{"compound": "silver copper sulfide (AgCuS)", "space_group": "Cmcm", "method": "DD-r2SCANH+SOC", "computed bandgap [eV]": 0.94, "measured": "AgCuS (room-temperature orthorhombic (beta), Cmc21): band gap 1.25 eV (powder, 300 K, diffuse reflectance)"}
{"compound": "α-germanium monosulfide", "system": "+4.5% [010]/[100] shear strain", "method": "LDA (VWN)", "computed bandgap [eV]": 0.99, "measured": "unstrained GeS (Pnma): band gap 1.6 eV"}
{"compound": "GaAl7N8", "space_group": "Cmmm", "system": "+2% biaxial strain in the (001) plane", "method": "MS-PBEl", "computed bandgap [eV]": 3.46}
{"compound": "AlAg₃La", "space_group": "Cm", "method": "r2SCAN+SOC", "remark": "doubtful: it relaxed to a cell whose proportions differ from the given one's by over 8%", "computed bandgap [eV]": 0.00}
{"compound": "BaCa₄Te₅", "space_group": "I4/mmm", "system": "same cell size and shape as Ca₄PbTe₅", "method": "HSE", "computed bandgap [eV]": 2.00}
{"compound": "CuAgN₂", "space_group": "C2/m", "method": "GGA-PBEsol", "computed bandgap [eV]": 0.00}
{"compound": "CuNiCaSi₂", "space_group": "I4̄m2", "method": "SCAN", "computed bandgap [eV]": 0.00}
{"compound": "ThK₂Br₆", "space_group": "P3̄1m", "system": "uniaxial strain ∥ [112̄0]: +2%", "method": "MS0", "computed bandgap [eV]": 4.48}
{"compound": "BaRh2Mg3", "space_group": "P6/mmm", "method": "MVS", "computed bandgap [eV]": 0.00}
{"compound": "Ni₂STe", "space_group": "P4̄m2", "method": "GGA-PBEsol", "computed bandgap [eV]": 0.00}
{"compound": "Cu₃O", "space_group": "P3̄1m", "system": "P = 6 GPa", "method": "LDA (VWN)", "computed bandgap [eV]": 0.00}
{"compound": "K4H4TeS3", "space_group": "P1", "method": "HSE", "computed bandgap [eV]": 2.09}